Computed values

We ran PBEsol on a substitutional Hf impurity at the Cu site in trigonal Cu2Al3 (P-3m1, trigonal) (1 in 12) (remark: doubtful) and found that its substitution energy is 1.68 eV.
We ran r²SCAN on a substitutional Cs impurity at the Fr site (next to 3 Cl and 3 H) in trigonal Fr3HCl2 (P-3m1, trigonal) (1 in 12) and found that its cell length a is 4.901 angstrom, its lattice parameter c is 12.12 angstrom, its average distance from the dopant site to its 6 nearest neighbors is 3.411 angstrom and its relative change in volume per atom is -0.386 %.
We ran r²SCAN on tetragonal NaLiCa2Tl2Sn2 (P-4m2, tetragonal) and found that its calculated energy band gap is 0.16 eV.
Measurements on SiO2 (P3221) find a band gap of 9.0 eV (quartz, approximate). When quartz (SiO2) (P3221, trigonal) is calculated with r²SCAN, the calculated energy band gap is 6.59 eV.
Experimentally, undoped BeO (wurtzite, P63mc) has a band gap of 10.6 eV. We ran HSE06 on Se substituting for Be in BeO (P42/mnm) (3.12% Se) and found that its calculated widest band gap in the vicinity of the Fermi level is 3.571 eV and its calculated HOMO-LUMO energy gap ΔEHL is 3.571 eV.
When a substitutional W impurity at the Ti site in tetragonal TiNb2Ga4 (I4/mmm, tetragonal) (1 in 4) is calculated with r²SCAN, the cell length a is 6.478 angstrom, the lattice parameter c is 5.513 angstrom, the average distance from the dopant site to its 4 nearest neighbors is 2.709 angstrom and the relative change in volume per atom is -0.648 %.
When monoclinic Al5NAs4 (Cm, monoclinic) is calculated with r²SCAN, the V/N is 19.7 A^3/atom.
We ran r²SCAN on hexagonal GdPt2In (P63/mmc, hexagonal) and found that its net spin moment is 1.82 μB per atom.
We ran PBEsol on quaternary Heusler CrFeCoGe and found that its C12 is 228.4 GPa, its C44 is 138.9 GPa, its largest single-site spin moment (m_max) is 1.659 μ_B and its Poisson's ratio (Voigt–Reuss–Hill average) is 0.375.
We ran r²SCAN on As substituting for O (2-fold site) in Ba5V5O14 (P-3m1) (1 in 14) and found that its cell length a is 5.791 angstrom, its lattice parameter c is 12.66 angstrom, its mean separation between the doped site and its nearest neighbour (NN) is 2.209 angstrom and its relative change in volume per atom is 5.936 %.
We ran PBEsol on a substitutional Li impurity at the Ga site in tetragonal YPt6Ga (P4/mmm, tetragonal) (1 in 4) and found that its substitution energy is 0.45 eV.
When a neutral Te-on-Se antisite in Nb4GaTe6Se2 (Imm2) (26-atom cell, from the pure elements) is calculated with r²SCAN, the formation energy is 0.87 eV.